{"formula": "rhombohedral ZrSn3Se8", "sg": "R-3m, No. 166", "xc": "r2SCAN", "formation energy [eV/atom]": -0.66}
{"formula": "orthorhombic HfTi2SiO8", "sg": "Pmmm, No. 47", "case": "at 7.5 GPa", "xc": "LAK", "hole mass (harmonic mean over directions) [m_e]": 2.231}
{"formula": "trigonal YScGaN3", "sg": "P3m1, No. 156", "xc": "GW (G0W0@PBE)", "theoretical smallest direct gap [eV]": 2.585}
{"formula": "alpha-quartz SiO2", "sg": "P3221", "xc": "PBE0", "theoretical band gap [eV]": 8.34, "measured": "band gap 8.9 eV (α-quartz)"}
{"formula": "Pt3Cd", "sg": "Pm-3m", "xc": "PBE", "density [g/cm³]": 17.65, "mean distance to the nearest neighbour [Å]": 2.852, "lattice constant a [Å]": 4.034, "mean distance from the Cd site to its 12 nearest neighbours [Å]": 2.852, "measured": "a = 3.977 Å (α', ordered Cu3Au type)"}
{"formula": "hexagonal Co2PGe", "sg": "P-6m2, No. 187", "xc": "PET-OMat-S (machine-learned potential)", "formation energy [eV/atom]": -0.35}
{"formula": "tetragonal Ti2PtAu", "sg": "P4/mmm, No. 123", "xc": "PET-OMat-S (machine-learned potential)", "remark": "without LO-TO splitting", "highest zone-center phonon [cm-1]": 259}
{"formula": "anti-ThCr2Si2-type Er2BiO2", "sg": "I4/mmm, No. 139", "case": "at 8 GPa", "xc": "PBEsol", "change in volume [%]": -10.68}
{"formula": "tetragonal LiMg", "sg": "P4/mmm, No. 123", "case": "fixed LiBi cell", "xc": "revPBE", "resistivity times mean free path, ρλ (along c) [10⁻¹⁶ Ω m²]": 11.78}
{"formula": "m-zirconia", "case": "(010) biaxial strain, ε = +0.8%", "xc": "PBEsol", "longest distance from Zr to its first shell of neighbours [Å]": 2.264, "strain normal to the (010) plane [%]": -0.683}
{"formula": "CdCl2-type nickel chloride", "case": "(0001) biaxial strain, ε = -2%", "xc": "rev-vdW-DF2", "volume [Å³/atom]": 18.9, "measured": "unstrained NiCl2 (R-3m): volume 20.31 Å³/atom (diffraction)"}
{"formula": "B31 nickel monosilicide", "xc": "PBEsol", "volume [Å³/atom]": 11.8, "measured": "volume 12.15 Å³/atom (diffraction)"}
{"formula": "orthorhombic TiWB3", "sg": "Cmcm, No. 63", "xc": "PBE", "remark": "doubtful: it includes the strain energy of another functional's geometry", "formation energy [eV/atom]": -0.52}
{"formula": "monoclinic ordered As2S1.5Te1.5", "sg": "C2/m, No. 12", "xc": "PBE+D3(BJ)", "volume [Å³/atom]": 23.6}
{"formula": "trigonal Sn4C9Si3", "sg": "P3m1, No. 156", "case": "(0001) biaxial strain, ε = +0.8%", "xc": "rVV10", "theoretical band gap [eV]": 0.00}
{"formula": "SnGe4", "sg": "I-4m2", "case": "+2.25% shear strain between [100] and [001]", "xc": "PBE", "density of states within about 0.2 eV of the Fermi level [states/eV per atom]": 0.068, "energy relative to the unstrained cell [meV/atom]": 1.667, "shear stress [GPa]": 0.926}
{"formula": "rhombohedral Ga2Se2Te", "sg": "R-3m, No. 166", "xc": "rev-vdW-DF2", "volume [Å³/atom]": 23.8, "measured": "Ga2Se2Te (I41md): volume 28.26 Å³/atom (diffraction)"}
{"formula": "rhombohedral tungsten disulfide", "sg": "R3m, No. 160", "xc": "HSE06", "theoretical band gap [eV]": 1.47, "measured": "optical gap 2.07 eV (3R)"}
{"formula": "trigonal NbSn3S7Se", "sg": "P3m1, No. 156", "xc": "PBEsol", "remark": "doubtful", "density of states within about 0.4 eV of the Fermi level [states/eV per atom]": 0.351}
{"formula": "monoclinic NaCrSe2", "sg": "C2/m, No. 12", "case": "at 1 GPa", "xc": "HSE06", "remark": "not the ground state", "largest spin moment on one atom [μB]": 3.163, "measured": "NaCrSe2 (R-3m) at ambient pressure: ordered moment 2.3 μB (for Cr, neutron diffraction)"}
{"formula": "orthorhombic HfZr2SnO8", "sg": "Amm2, No. 38", "xc": "PBE", "lattice constant a [Å]": 3.589, "lattice constant b [Å]": 7.273, "lattice constant c [Å]": 10.68, "density [g/cm³]": 7.238, "mean distance to the nearest neighbour [Å]": 2.057, "shortest distance from Sn to its first shell of neighbours [Å]": 2.050}
{"formula": "monoclinic Ni3Sb2PCl", "sg": "C2, No. 5", "case": "under uniaxial strain of -1% in the [001] direction", "xc": "PBEsol", "longest distance from Ni to its first shell of neighbours [Å]": 2.298, "mean transverse strain [%]": 0.356}
{"formula": "rhombohedral SrCdF4", "sg": "R-3m, No. 166", "xc": "HSE06@PBE", "theoretical smallest direct gap [eV]": 6.682}
{"formula": "rhombohedral vanadium(III) oxyfluoride", "sg": "R-3m, No. 166", "xc": "MACE-MPA-0 (machine-learned potential)", "volume [Å³/atom]": 10.2}
{"formula": "LiAgS2", "sg": "Pnnm", "xc": "optB88-vdW", "remark": "doubtful", "hole mass (harmonic mean over directions) [m_e]": 2.577}
{"formula": "monoclinic PtCo3GeSi3", "sg": "Pm, No. 6", "xc": "PBEsol", "volume [Å³/atom]": 12.6}
{"formula": "tetragonal Fe5Pt2Ni3", "sg": "P4/mmm, No. 123", "case": "(001) biaxial strain, ε = -0.5%", "xc": "PBEsol", "volume [Å³/atom]": 11.9}
{"formula": "monoclinic ordered PdNiGe0.5Si1.5", "sg": "Pm, No. 6", "case": "(001) biaxial strain, ε = +1.5%", "xc": "rSCAN", "density of states within about 0.2 eV of the Fermi level [states/eV per atom]": 0.268}
{"formula": "trigonal Ba2SrSn3O9", "sg": "P-3m1, No. 164", "xc": "MACE-MPA-0 (machine-learned potential)", "bulk modulus [GPa]": 135}
{"formula": "monoclinic ordered Y3In0.5Ga0.5N4", "sg": "C2/m, No. 12", "xc": "PET-OMAD-S (machine-learned potential)", "volume [Å³/atom]": 13.4}
{"formula": "tetragonal ordered InP0.5As0.5", "sg": "P-4m2, No. 115", "xc": "r2SCAN", "theoretical smallest direct gap [eV]": 0.519}
{"formula": "SrGeO3", "sg": "R32", "xc": "MACE-MPA-0+D3(BJ) (machine-learned potential)", "volume [Å³/atom]": 13.0, "measured": "SrGeO3 (C2/c): volume 15.91 Å³/atom (293 K, diffraction)"}